HSE run on CsCN (space group R3m) finished: photon energy at which the absorption coefficient reaches 10 μm⁻¹ = 7.359 eV, reflectance at 589 nm = 5.033 %, 589 nm refractive index = 1.579, Im(ñ) at 589 nm = 0.000, 193 nm refractive index = 1.803, Im(ñ) at 193 nm = 0.000
r²SCAN+D3(BJ) run on CdBr2, two-dimensional (2D) nanosheet finished: VBM depth below vacuum = 7.60 eV
PET-OMAD-S (machine-learned potential) run on SrCdSb2 (space group P4/nmm) finished: V/N = 28.4 Å³/atom
r²SCAN run on AlTaSi (space group Pmn2_1), 2 + 2 superlattice finished: V/N = 15.3 Å³/atom
HSE run on CsRbH2Te2 (space group Pm), 1 + 1 superlattice finished: mean separation ⟨d⟩ between cesium and its 3 closest neighbors = 3.366 Å, mean separation ⟨d⟩ between rubidium and its 3 closest neighbors = 3.447 Å
GGA-PBEsol run on CrB-type VB finished: V/N = 8.9 Å³/atom [observed: volume = 9.43 Å³/atom (diffraction)]
r²SCAN run on AlNiCoTa (space group P3m1), 3 + 3 superlattice finished: average DOS within approximately ±0.4 eV of the Fermi level = 0.376 states/eV per atom, degree of spin polarisation around E_F = 1.64 %, Voigt–Reuss–Hill shear modulus = 93.82 GPa, Young's modulus E in the Hill approximation = 244.5 GPa, largest local spin magnetic moment μ_spin = 1.318 μ_B, Hill-averaged Poisson ratio = 0.303
r²SCAN+D3(BJ) run on ZnSe finished: electron band mass = 0.13 m₀ [observed: electron mass = 0.16 m_e (298 K, density-of-states)]
HSE run on Ta2Te2Se3S3 (space group C2), 2 + 2 superlattice finished: V/N = 23.4 Å³/atom
WC run on HfVNi2Ge2 (space group Pmm2), 1 + 1 superlattice finished: magnetization M = 0.03 μ_B/atom
HSE run on Ba2OTe (space group P4/nmm) finished: electron band mass = 0.38 m₀
WC run on Pd2Si (space group Fm-3m) finished: formation energy from the elements = -0.59 eV per atom [observed: Pd2Si (P-62m): formation enthalpy = -0.828 eV/atom (298 K)]
LDA run on GeSnC (space group I4_1md) finished: average DOS within approximately ±0.4 eV of the Fermi level = 0.347 states/eV per atom
PET-MAD-S 1.6 (machine-learned potential) run on ordered Al0.5Ga0.5N (space group P3m1), 3 + 3 superlattice finished: Voigt–Reuss–Hill shear modulus = 120.6 GPa, Young's modulus E in the Hill approximation = 299.3 GPa, Hill-averaged Poisson ratio = 0.241, H_V (empirical estimate) = 18.21 GPa, polycrystalline longitudinal sound velocity = 8.632 km s⁻¹, shear sound speed (polycrystalline) = 5.041 km s⁻¹
WC run on YMg5 (space group Cmmm) finished: average DOS within approximately ±0.4 eV of the Fermi level = 0.628 states/eV per atom
optPBE-vdW run on LuScMn2Ru2Si4 (space group C222) finished: magnetization M = 0.54 μ_B/atom
HISS run on Ga4Au2ReFe (space group P2/m), 2 + 2 superlattice finished: calculated bandgap energy = 0.00 eV
TPSS run on PbAt2, sheet, two layers, parallel, At over a deeper At finished: CBM depth below vacuum = 3.84 eV
GGA-PBEsol run on Zn2Sc3Y3N2 (space group R-3m), 1 + 1 superlattice finished: bulk elastic modulus = 98 GPa
MACE-MPA-0 (machine-learned potential) run on ordered Zr0.5Ti0.5Ni2 (space group Cmmm) finished: V/N = 13.6 Å³/atom
GGA-PBEsol run on Hg2Cd2SeTe3 (space group P3m1), 2 + 2 superlattice finished: V/N = 32.7 Å³/atom
HSE run on CsNiS2 (space group R-3m) finished: calculated bandgap energy = 0.00 eV
GGA-PBEsol run on MgCaCs2Sb2 (space group P-4m2) (remark: doubtful) finished: one-third of the trace of the high-frequency dielectric tensor = 7.212, orientationally averaged refractive index in the long-wavelength limit = 2.686
PET-OMat-S (machine-learned potential) run on Cu4Mg2CaSr (space group P4/mmm), 1 + 1 superlattice finished: Voigt–Reuss–Hill shear modulus = 22.59 GPa, Young's modulus E in the Hill approximation = 58.31 GPa, c11 = 63.24 GPa, c12 = 41.73 GPa, c13 = 29.17 GPa, c33 = 93.18 GPa
GGA-PBEsol run on BiLaLiNaSe4 (space group Pm), 2 + 2 superlattice finished: formation energy from the elements = -1.21 eV per atom
PBEsol+D3(BJ) run on CaMgPN3 (space group Cm), 1 + 1 superlattice finished: harmonic average of the effective mass of holes over crystal directions = 2.836 m₀
r²SCAN+D3(BJ) run on Po2Bi2S, two-dimensional (2D) nanosheet, two layers, parallel, Po over Po finished: VBM depth below vacuum = 4.96 eV
PET-OMat-S (machine-learned potential) run on Pt5IrWMo (space group Amm2), 1 + 1 superlattice finished: formation energy from the elements = -0.22 eV per atom
HSE run on TiHfN (space group P2/m) finished: average DOS within approximately ±0.4 eV of the Fermi level = 0.439 states/eV per atom
WC run on ordered Ta0.5Nb0.5N (space group Pmma), 1 + 1 superlattice finished: calculated bandgap energy = 0.00 eV
HSE06+D3(BJ) run on NbSeSH (space group R3m), 2 + 2 superlattice finished: c44 = 24.83 GPa, Hill-averaged Poisson ratio = 0.216
r²SCAN run on ZnAuPt2Sr2Ba2 (space group P3m1), 4 + 4 superlattice (remark: doubtful: differences from other cells or methods may come from unequal k-meshes, smearings or other settings) finished: average DOS within approximately ±0.4 eV of the Fermi level = 0.665 states/eV per atom